Simulation summary

Formula & Space group & Case & Functional & Remark & Result & experimental value \\
\hline
WAlSe2S2 & Cmmm & - & r²SCAN & - & average volume per atom 20.7 Å3/atom & - \\
Ge4C & R3m & - & GGA-PBEsol & without LO-TO splitting & highest-frequency Γ mode without LO–TO splitting 622 cm-1 & - \\
Mg3Cd2HgTe6 & P3m1 & - & r²SCAN & - & frequency of the lowest Γ-point optical mode (negative values denote imaginary frequencies) 17.37 cm-1 & - \\
LiAg2NbSe2S2 & P2 & - & DFT-LDA & - & calculated E_gap 1.25 eV & - \\
AgTlTe & Cmcm & - & GGA-PBEsol & - & average volume per atom 26.6 Å3/atom & AgTlTe (Pnma): volume 27.63 Å³/atom (diffraction) \\
TiSnPtSe6 & P3m1 & (0001) biaxial strain, ε = +2.4% & rev-vdW-DF2 & - & average volume per atom 24.1 Å3/atom & - \\
Mg3Zn2Te5 & I-4m2 & - & DFT-LDA & doubtful: it includes the strain energy of another functional's geometry & formation energy from the elements -0.62 eV atom⁻¹ & - \\
GaSbSeTe2 & C2/m & at the lattice parameters of ScSbSeTe2 & r2SCAN+D3(BJ) & - & frequency of the lowest Γ-point optical mode (negative values denote imaginary frequencies) 26.09 cm-1 & - \\
InGeSbTe3 & P3m1 & on the lattice of InGeGaTe3 & vdW-DF3-opt1 & - & density of states within about 0.2 eV of the Fermi energy 0.176 states/eV per atom & - \\
chromium(III) chloride & R-3c & - & r2SCANh & - & average volume per atom 20.6 Å3/atom & CrCl3 (P3212): volume 22.60 Å³/atom (diffraction) \\
TiMo2Ru & Immm & - & AM05 & - & average volume per atom 14.7 Å3/atom & - \\
LiAg4F5 & I4/m & - & GGA-PBEsol & - & formation energy from the elements -1.29 eV atom⁻¹ & - \\
Al2SbAs & P4/mmm & - & PET-OMat-S (machine-learned potential) & - & GH 18.93 GPa; isotropic Young's modulus in the Voigt–Reuss–Hill (VRH) scheme 51.37 GPa; stiffness matrix element C11 84.62 GPa; stiffness matrix element C12 70.86 GPa; stiffness matrix element C13 23.04 GPa; stiffness matrix element C33 134.2 GPa & - \\
Nb8Al & Fmmm & - & r²SCAN & - & average volume per atom 17.8 Å3/atom & - \\
Nb2Ag & P4/nmm & - & r²SCAN & - & average volume per atom 17.8 Å3/atom & - \\
Ga7As4Sb3 & R3m & - & MACE-MPA-0 (machine-learned potential) & - & average volume per atom 26.3 Å3/atom & - \\